Calculated properties

We ran DFT-PBEsol on SrZnOTe (space group P63mc, No. 186) (+0.75% isotropic strain within the (10-10) plane) (remark: without LO-TO splitting) and found that its maximum zone-center phonon frequency (no LO-TO splitting) is 566 cm⁻¹.
We ran DFT-PBEsol on InGaTe (space group P3m1, No. 156) (uniaxially strained by -1% along [0001]) and found that its theoretical bandgap energy is 0.00 eV.
We ran DFT-r2SCAN on LaYMo2N6 (space group Amm2) (-0.75% biaxial strain in the (010) plane) and found that its E(ε) − E(0) is 1.121 meV/atom and its mean in-plane stress (negative in compression) is -1.664 GPa.
We ran TASK on Zn2InPN4 (space group I-4) (remark: doubtful) and found that its orientationally averaged effective hole mass (harmonic average) is 0.984 m₀.
We ran DFT-PBEsol on InAl3P2Sb2 (space group Cm, No. 8) (+2% biaxial strain in (001), no Poisson relaxation) and found that its lowest optical-branch frequency at the BZ center (negative for an imaginary mode) is 53.60 cm⁻¹.
When LaYLuAlO6 (space group R3) is calculated with DFT-PBEsol, the static dielectric constant κ is 24.5.
When SnGeHfO6 (space group P312, No. 149) is calculated with DFT-PBEsol, the Debye temperature (elastic) is 535.8 K.
When CdIn4P4Se (space group R3m, No. 160) is calculated with DFT-r2SCAN, the lowest optical-branch frequency at the BZ center (negative for an imaginary mode) is 32.70 cm⁻¹.
We ran DFT (LDA) on L10 FePt (space group P4/mmm) and found that its density of states N(E) averaged over approximately E_F ± 0.2 eV is 0.769 states/eV per atom, its average electron speed at the Fermi level is 4.448 10⁵ m/s, its near-E_F spin polarization is -13.41 % and its maximum atom-resolved spin moment is 2.699 μ_B. In experiments on it, the ordered moment is 2.8 μB (for Fe, by neutron diffraction, on a bulk sample).
When BiP3O4F4 (space group P1, No. 1) is calculated with HSE06+D3(BJ), the ΔH_f is -1.93 eV atom⁻¹.
We ran PBEsol+DMFT on Hf2V2C3N (space group Pmmm) (on the lattice of Hf2Ta2C3N) and found that its largest screened d-shell local moment in the paramagnetic phase is 0.280 μ_B, its largest instantaneous d-electron local moment is 1.810 μ_B and its m*/m_band is 1.306.
We ran DFT-r2SCAN on Ge2Si (space group Imma) and found that its unit cell dimension a is 3.950 Å, its unit-cell parameter b is 11.86 Å, its lattice parameter c is 5.589 Å, its crystallographic density D_x is 4.399 g/cm³ and its ⟨d_NN⟩ is 2.393 Å.
When Zr2N2S (space group P-3m1, No. 164) (uniaxially strained by -2.4% along [0001]) is calculated with DFT-HSE06, the theoretical bandgap energy is 1.51 eV. Experiment gives Zr2N2S (P63/mmc) an optical gap of 2.9 eV (film, nanostructure, 99 nm, ellipsometry).
We ran DFT-HSE06 on BaLa2O4 (space group Fd-3m) (remark: without LO-TO splitting) and found that its maximum zone-center phonon frequency (no LO-TO splitting) is 495 cm⁻¹.
We ran DFT-PBEsol on Cs2Mg2SbBi (space group P4mm, No. 99) and found that its cell volume per atom is 36.4 Å³ per atom.
We ran DFT-r2SCAN on CaZn5O6 (space group P31m, No. 157) (remark: without LO-TO splitting) and found that its maximum zone-center phonon frequency (no LO-TO splitting) is 590 cm⁻¹.